{"formula": "Cs₂Sb", "sg": "Pnma", "xc": "r2SCANh", "a-axis length [Å]": 16.383, "unit-cell edge length b [Å]": 6.449, "c-axis lattice parameter [Å]": 11.213, "lab value": "a = 15.985, b = 6.319, c = 10.995 Å (diffraction, on the paper's own axes)"}
{"formula": "tetragonal ADA (ammonium dihydrogen arsenate)", "xc": "optB86b-vdW", "E_f [eV per atom]": -0.92, "lab value": "formation enthalpy -251.47 kcal/mol (298 K)"}
{"formula": "Na₂Ti₂Sb₂O", "sg": "I4/mmm", "xc": "RPBE", "Ti spin magnetic moment m_s [Bohr magnetons]": 0.41}
{"formula": "awaruite (FeNi₃)", "xc": "HSEsol", "effective isotropic shear modulus μ [GPa]": 107, "polycrystalline elastic modulus E [GPa]": 273, "Poisson's ratio (polycrystalline average)": 0.274, "single-crystal elastic constant C11 [GPa]": 283, "single-crystal elastic constant C12 [GPa]": 160, "single-crystal elastic constant C13 [GPa]": 160, "lab value": "C11 250.8 GPa (rectangular parallelepiped resonance), C12 148 GPa (298 K)"}
{"formula": "Nb₃Ir", "sg": "Pm3̄n", "xc": "revPBE+D3", "total magnetic moment per atom [μ_B/atom]": 0.00}
{"formula": "nickel orthoborate (Ni₃(BO₃)₂)", "sg": "Pnnm", "xc": "r2SCAN0", "E_f [eV per atom]": -2.26}
{"formula": "filled skutterudite CaFe₄Sb₁₂", "xc": "BLYP", "v_L [km s⁻¹]": 4.09, "speed of sound (shear) [km s⁻¹]": 2.45, "θ_Debye [K]": 275}
{"formula": "siderite (iron carbonate)", "xc": "revTPSS", "a-axis length [Å]": 4.685, "c-axis lattice parameter [Å]": 15.234, "lab value": "a = 4.68, c = 15.26 Å (siderite)"}
{"formula": "FeB-type titanium monosilicide", "xc": "LAK", "V/N [A^3/atom]": 15.0}
{"formula": "reedmergnerite (NaSi₃BO₈)", "xc": "r²SCAN", "E_f [eV per atom]": -2.86}
{"formula": "rhodochrosite (manganese carbonate)", "sg": "R3̄c", "xc": "HSE06+D3", "remark": "D3 may have made this false", "V/N [A^3/atom]": 10.1, "lab value": "volume 10.32 Å³/atom (diffraction)"}
{"formula": "Bi3(TeO6)(BO3)", "sg": "P63", "xc": "HSE06+D3", "E_f [eV per atom]": -1.47}
{"formula": "B2 PdIn", "xc": "HSE06+D3", "E_f [eV per atom]": -0.76, "lab value": "formation enthalpy -0.6364 eV/atom (powder, 320 K, liquid-tin solution calorimetry)"}
{"formula": "beta-MgMoO4", "sg": "C2/m", "xc": "MS2", "E_f [eV per atom]": -2.33, "lab value": "formation enthalpy -329.9 kcal/mol (298 K)"}
{"formula": "α-bismuth triborate", "xc": "SCAN", "single-crystal elastic constant C33 [GPa]": 133, "single-crystal elastic constant C44 [GPa]": 12.5, "single-crystal elastic constant C66 [GPa]": 74.0}
{"formula": "manganese(II) bromide (MnBr₂)", "sg": "P3̄m1", "xc": "HSE06", "V/N [A^3/atom]": 31.4}
{"formula": "Zr₂InC MAX phase", "sg": "P6₃/mmc", "xc": "LAK", "bulk modulus B_0 [GPa]": 119, "lab value": "bulk modulus 127 GPa (211 MAX phase, hexagonal, powder, high-pressure XRD in DAC)"}
{"formula": "wurtzite zinc sulfide", "sg": "P6₃mc", "xc": "OFR2", "single-crystal elastic constant C33 [GPa]": 152, "single-crystal elastic constant C44 [GPa]": 28.1, "single-crystal elastic constant C66 [GPa]": 32.8, "lab value": "C33 140 GPa (single crystal, ultrasonic), C44 28.6 GPa, C66 32.4 GPa"}
{"formula": "AlTi₄N₃", "sg": "P6₃/mmc", "xc": "BEEF-vdW", "effective isotropic shear modulus μ [GPa]": 151, "polycrystalline elastic modulus E [GPa]": 360, "Poisson's ratio (polycrystalline average)": 0.196, "single-crystal elastic constant C11 [GPa]": 401, "single-crystal elastic constant C12 [GPa]": 101, "single-crystal elastic constant C13 [GPa]": 103, "lab value": "shear modulus 127 GPa (polycrystal, less than 1 vol% TiN), Young's modulus 310 GPa, Poisson's ratio 0.22 (polycrystal, 295 K, ultrasonic pulse-echo)"}
{"formula": "wurtzite InN", "sg": "P63mc", "xc": "r2SCAN+rVV10", "bulk modulus B_0 [GPa]": 144, "lab value": "bulk modulus 126 GPa (wurtzite)"}
{"formula": "chromium diantimonide (CrSb₂)", "sg": "Pnnm", "xc": "HSE06", "remark": "in its own antiferromagnetic order", "total magnetic moment per atom [μ_B/atom]": 0.00, "lab value": "CrSb2 (I4/mcm): saturation moment per atom 0.4 μB (saturation moment)"}
{"formula": "β-lithium aluminide", "sg": "Fd3̄m", "xc": "SCAN", "E_f [eV per atom]": -0.20, "lab value": "formation enthalpy -13 kcal/mol (298 K)"}
{"formula": "ZrI3", "sg": "Pmmn", "xc": "PBE0", "calculated band gap [eV]": 1.87}
{"formula": "Ru₃Sn₇", "sg": "Im3̄m", "xc": "PBE+D3", "a-axis length [Å]": 9.369, "lab value": "a = 9.35 Å (D8f)"}